Calculated properties

Compound, Space group, observed, Method, Remark, Energy of formation [eV per atom]
In2Ga3P3Sb2, R3m, -, WC, doubtful: it includes the strain energy of another functional's geometry, -0.14
Cd₄SnS₃Te₂, R3m, -, rev-vdW-DF2, -, -0.44
CdBi₂S₄, R3̄m, -, HSE06+D3(BJ), -, -0.55
SnPt₂MoSe₈, P2/m, -, r²SCAN+rVV10, -, -0.38
LaAgSeSO8, P3m1, -, r²SCAN, -, -1.66
KAuCl₄, P2₁/c, "formation enthalpy = -609 kJ/mol, or -1.052 eV/atom (isoperibol solution calorimetry)", PBEsol, -, -0.98
ZrTaSn₂Se₈, P2/m, -, HSE06+D3(BJ), doubtful: it includes the strain energy of another functional's geometry, -0.77
FeB-type HfSi, -, "formation enthalpy = -34 kcal/mol (298 K, listed as formation energy)", r²SCAN, -, -0.86
Ca₂TiBiSe₆, R3̄, -, PET-OMat-S (machine-learned potential), -, -1.05
Pb2FeTaO6, P4/mmm, -, HSE06, not the ground state; doubtful: it includes the strain energy of another functional's geometry, -1.91
WTiSiC₃, P3m1, -, PET-OMat-S (machine-learned potential), -, 0.12
Hf₃Pd₄Si₄, Immm, -, r²SCAN, -, -0.86
CoNi₄Cu₃, Cmmm, -, LDA, -, 0.06
ZrVCu₂Sn₄, P4mm, -, PBEsol, -, -0.14
Ti₄AlSiC₂, P6̄m2, -, MS-PBEl, doubtful: it includes the strain energy of another functional's geometry, -0.78
Mg₆CuGa₂, P6̄2m, -, LDA, doubtful: it includes the strain energy of another functional's geometry, -0.12